First-principles data

orthorhombic BaCu$_2$Si [Pmmn, #59] by PBEsol → formation enthalpy -0.28 eV/atom
monoclinic C$_6$TaV$_5$ [C2/m, #12] by r2SCAN → shortest nearest-neighbor distance 2.044 angstrom
rhombohedral BaP$_2$Zr [R-3m, #166] by PBEsol (remark: doubtful: the average over energy may be far from the value at the Fermi level itself, and can even change the other way) → average DOS within approximately ±0.4 eV of the Fermi level 0.238 states/eV per atom
D03 Fe$_3$Ga [Fm-3m, #225] by HSEsol → average DOS within approximately ±0.4 eV of the Fermi level 0.455 states/eV per atom, degree of spin polarisation around E$_F$ -51.35 %, largest on-site spin moment 3.161 μ_B [measured: ordered moment = 2.5 μB (for Fe)]
tetragonal Al$_2$ScSi [I-4m2, #119], lead-for-silicon substitution (PbSi), 11.1% Pb doping by HSE06 → average DOS within approximately ±0.4 eV of the Fermi level 0.299 states/eV per atom
tetragonal CuO [P4$_2$/mmc, #131] by WC → average DOS within approximately ±0.4 eV of the Fermi level 0.570 states/eV per atom
cubic Te [Pm-3m, #221], (311) facet, 10.5 Å thick film by optB88-vdW (remark: doubtful: it includes the strain energy of another functional's geometry) → surface energy σ 0.38 J m⁻²
Ca3AsClBr2 [P4/mmm, tetragonal], Ge-for-As substitution (GeAs), 1/4 substitution by PBEsol → energy of substitution 2.59 eV